First-principles data

PBE0-D3(BJ)//ωB97X-D3(BJ) run on post-reaction complex of the ligand exchange AlH(CH3)2 + SiH2Cl2 → AlH(CH3)Cl + SiH2ClCH3 in the gas phase, singlet (remark: not checked against measurements) finished: ΔH(298 K) relative to separated reactants = -125.5 kJ/mol
transition-state theory on optB88-vdW//r2SCAN+rVV10 run on amorphous Si3N4 with 4.3 NH2 and 4.3 NH per nm², reaction [C11H19O2]* + RuO4 → [C11H19O2]O2RuO2* at a full inhibitor layer of 2,2,6,6-tetramethyl-3,5-heptanedione (enol) (bound by Hthd + NH2* → C11H19O2* + NH3; 1.7 per nm²), 1.16 nm² cell, gas at 10 Pa (remark: not checked against measurements; its edge-sharing tetrahedra may be unusually reactive; one patch of a glass that a learned potential made; the slab has a lower form; with estimated vibrations) finished: base-10 logarithm of the reverse rate coefficient in s⁻¹ at 250 °C = 3.6
r2SCAN run on amorphous In2O3, In atom (neighbours O at 2.09, 2.23, 2.24, 2.34 and 2.58 Å; H at 1.83 Å; nearest metal In at 3.19 Å; 1.83 Å from the defect) at an O vacancy holding one H (charge -1; as H on metal; the missing O was bonded to 3 In; nearest metals In at 1.4 Å, In at 1.9 Å, In at 2.3 Å, In at 3.1 Å and In at 3.8 Å) (remark: such values missed their lab check, which had only other elements; a learned potential made the glass; metals trap two of the electrons, and in HSE06 such forms are almost never as stable as charge +1; the sign means little, as η is near 1) finished: QCC C_Q for In-115 = 321 MHz, EFG asymmetry parameter η = 0.90
r2SCAN on r2SCAN+rVV10 geometries run on a free-standing (101) film of 6 cation layers cut from tetragonal (P42/nmc) HfO2, indexed on a 3.6 × 3.6 × 5.2 Å cell, 1×2 cell, bare, doped with 1 Si for Hf per 89 Å² cell, dopants in the middle layers (remark: not checked against measurements) finished: energy of solution of silicon from α-cristobalite, releasing monoclinic HfO2 = 0.790 eV per Si, magnitude of the dopant-induced change in the vacuum potential step across the slab = 0.00 eV
r2SCAN+rVV10 run on (Ca, Nb) co-doped monoclinic ZrO2 (P21/c) with 3.12% Ca and 6.25% Nb on the cation sites, stress-free, one quasi-random Zr29Nb2CaO64 cell finished: mass density ρ = 5.787 g cm⁻³, effective polar phonon frequency = 342 cm^-1
HSE06 on r2SCAN geometries run on amorphous InGaZnO4, Ga atom (bonded to 4 O; to 5 O without the defect; 2.26 Å from the defect) at an O vacancy holding one H (charge +1; as H on metal; the missing O was bonded to 2 Ga and 2 Zn; nearest metals Zn at 1.7 Å, Ga at 1.7 Å, Ga at 2.3 Å, Zn at 2.6 Å and Zn at 3.6 Å) (remark: such values missed their lab check; a learned potential made the glass; the sign means little, as η is near 1) finished: NQCC C_Q for Ga-71 = -9.8 MHz
RPBE ΔSCF on r2SCAN+rVV10 geometries run on (2×2)-O/Ru(0001) (0.25 ML, hcp hollow), surface Ru atom (bonded to 9 Ru, and to Xe of the adsorbate; 1.2 Å below the adsorbate-free surface's top heavy atom) beside reacted XeF2 (split into Xe (on Ru) and 2 × F (on Ru)), coverage 0.99 per nm² (remark: its lab check passed, but had no case like this; other products may be lower) finished: binding energy Eb of the ruthenium 3d5/2 level with respect to the Fermi energy after calibration to one experimental line = 279.59 eV, Ru 3d5/2 binding energy shift relative to the substrate peak = -0.41 eV
r2SCAN + Boltzmann transport run on D022 Al3Hf(112) roughened by a half-monolayer strip of its own atoms between two straight steps, steps about 11.1 Å apart, 116 Å² surface cell (remark: this method missed its lab check on pure metals) finished: surface diffuseness 1 − p (0 = fully specular) = 0.667, surface-scattering contribution to the resistivity–thickness product per surface, thick-film limit, averaged over current directions = 17.68 μΩ cm nm, Δρ·d per surface (thick-film limit, current along [11-1], parallel to the steps) = 18.05 μΩ cm nm, excess resistivity–thickness product per surface in the thick-film limit, with current along [1-10] normal to the step edges = 17.28 μΩ cm nm
r2SCAN with HSE06 band edges run on triclinic HfZrO4 in P-1, Au substitutional on Hf, an ordered alloy, in the growth that favours it most, with chemical potentials relative to the elements of 0 eV for Au and -9.21 eV for Hf (remark: not checked against measurements) finished: charge-state +1 formation energy (EF at the VB maximum) = 2.22 eV, charge-state 0 formation energy (EF at the VB maximum) = 3.95 eV, charge-state -1 formation energy (EF at the VB maximum) = 5.16 eV, charge-state -2 formation energy (EF at the VB maximum) = 8.45 eV, charge-state -3 formation energy (EF at the VB maximum) = 11.87 eV, formation energy (EF = Eg/2) = 2.47 eV
r2SCAN run on cubic Cu in Fm-3m, under a constant hydrostatic pressure of 4 GPa, in tension along [100], other stresses relaxed, stress and strain counted from the hydrostatic state (remark: past the first instability in r2SCAN) finished: [010] lateral strain at a longitudinal tensile strain of 25% = -5.7 %, [010] lateral strain at a longitudinal tensile strain of 27.5% = -6.0 %, [010] lateral strain at a longitudinal tensile strain of 30% = -6.2 %, [010] lateral strain at a longitudinal tensile strain of 32.5% = -6.4 %, [010] lateral strain at a longitudinal tensile strain of 35% = -6.5 %, [010] lateral strain at a longitudinal tensile strain of 37.5% = -6.6 %
r2SCAN-D4/SMD//B3LYP-D4 with 12 explicit outer waters run on the aqueous equilibrium [Ru(H2O)6]³⁺ + C7H4O3²⁻ ⇌ [Ru(C7H4O3)(H2O)4]⁺ + 2 H2O, ligand, in any protonation state: salicylate (remark: the same calculation in ωB97M-V/SMD missed its lab check; the method's mean absolute error on like measurements is 1.9 log units) finished: log K for binding at 25 °C = 18.6
ωB97M-V//ωB97X-D3(BJ) run on the gas-phase dissociation Se(SiMe3)F⁺ → Se(SiMe3)⁺ + F (remark: not checked against measurements) finished: E_diss at 0 K = 3.28 eV
B2GP-PLYP-D3(BJ)//ωB97X-D3(BJ) run on gaseous MoCl3(PMe3)2, name: trichlorobis(trimethylphosphine)molybdenum finished: ΔE_elec (doublet − quartet) = 0.26 eV
ωB97M-V/SMD//B3LYP-D4 run on Si–O bond cleavage in the silicon oxynitride cluster model Si(NHSiH3)(OSiH3)(OH)-OSiH3 by HF together with H3O⁺ in aqueous solution, 3 further explicit waters, etchant at 1 mol/L, its parts already together, an alternative to the lowest path found, associative path (remark: this method missed its lab check) finished: Gibbs free energy barrier at 25 °C (largest rise from the reactants or any preceding minimum) = 46.1 kJ/mol
r2SCAN run on one excess Ba atom in organosilicate low-k dielectric (SiCOH) with 1/4 of bridges as CH2, charge +1, Fermi level at mid-gap, mean over cells' lowest sites (remark: not checked against measurements; the glass is a bond-switching model) finished: E_sol (ref. bulk Ba) = -0.56 eV, solution energy (atomic Ba reference) = -2.58 eV
r2SCAN+rVV10//rev-vdW-DF2 run on C54-TiSi2 finished: formation energy = -0.6 eV/atom; vs experiment: formation enthalpy -170 kJ/mol (give or take 0.029, by high-temperature calorimetry)